First-principles data

According to HSE06, ZnS (R3m) (+1.5% biaxial strain in the (0001) plane) has a calculated E_g of 3.17 eV. Measurements on unstrained ZnS (β, zincblende, F-43m) find a band gap of 3.84 eV.
At the r2SCANh level, SrCuP (F-43m) shows a calculated E_g of 1.23 eV.
According to DD-PBE0, KRbZnSnTe4 (I222) has a calculated E_g of 1.55 eV.
According to LDA, ScBr2I (C2/m) has a calculated E_g of 0.00 eV.
At the HSE06 level, AgAlSn (F-43m) shows a calculated E_g of 0.00 eV.
According to HSE06, GaAl3N4 (P-4m2) (+2% biaxial strain in the (100) plane, other dimensions held) has a calculated E_g of 4.32 eV. In experiments on GaAl3N4 (alloy, P63mc), the band gap is 5.2 eV (film, doped, 295 K, photoluminescence).
At the HSE06 level, Ag2CdI4 (I-42m) (-1.2% biaxial strain in the (100) plane) shows a calculated E_g of 2.95 eV.
At the LDA level, LaScO2Te (I4mm) shows a calculated E_g of 0.88 eV.